crystal, symmetry, case, method, remark, result, experiment
BTaO₄, "F4̄3m, No. 216", -, WC, -, cell volume per atom 18.4 Å^3/atom, BTaO4 (I41/amd): volume 8.82 Å³/atom (diffraction)
Cs₂PuCl₆, "P3̄m1, No. 164", +0.8% biaxial strain in the (11-20) plane, DFT-PBEsol, without LO-TO splitting, highest-frequency Γ mode without LO–TO splitting 289 cm^-1, -